[DFT (PBE)] LaSm (R-3m), +1.5% [1-100] uniaxial strain: avg. transverse strain εT = -0.292 %
[SevenNet-l3i5 (machine-learned potential)] FeCs2Cl4 (I4/mmm): average volume per atom = 32.0 Å³/atom
[DFT (PBE)] BaB6 (Pm-3m): lowest optical phonon frequency at Γ (imaginary shown as negative) = 184.1 cm^-1
[rev-vdW-DF2] WMoTe4 (P-6m2): average volume per atom = 25.4 Å³/atom
[SevenNet-l3i5 (machine-learned potential)] Cd2BaS3 (Cmmm): formation energy = -0.94 eV atom⁻¹
[PET-OMAD-S (machine-learned potential)] SnGe7 (P3m1): average volume per atom = 24.2 Å³/atom
[DFT (PBEsol)] YAlN2 (P3m1): lowest optical phonon frequency at Γ (imaginary shown as negative) = 58.59 cm^-1
[DFT (PBE)] MgSnO2 (P-6m2): formation energy = -1.50 eV atom⁻¹
[DFT (r2SCAN)] TiMgO3 (C2/m): average volume per atom = 10.4 Å³/atom; vs experiment: TiMgO3 (R-3): volume 10.25 Å³/atom (diffraction)
[DFT (PBEsol)] Zr3SiO8 (Cmmm) (remark: without LO-TO splitting): highest Γ-point phonon frequency = 803 cm^-1
[DFT (LDA)] TaBiBa2O6 (P4/mmm), at 16 GPa: change in cell volume = -9.076 %
[DFT (PBE)] NbVLi2O6 (R-3) (remark: doubtful): me* = 0.57 mₑ